{"compound": "C₄H₅NO₃", "space_group": "No. 19", "method": "rVV10", "cell volume per atom [Å^3/atom]": 9.1, "measured": "volume 9.41 Å³/atom (133 K, diffraction)"}
{"compound": "Pt₃Ta₂", "space_group": "No. 71", "method": "SCAN+rVV10", "electronic density of states near the Fermi level (within about 0.2 eV) [states/eV per atom]": 0.504}
{"compound": "Zr2GeP3", "space_group": "P-4m2", "method": "N12-SX", "calculated E_gap [eV]": 0.00}
{"compound": "Pd3Au2Ga2", "space_group": "C2/m", "method": "AM05", "electronic density of states near the Fermi level (within about 0.2 eV) [states/eV per atom]": 0.383}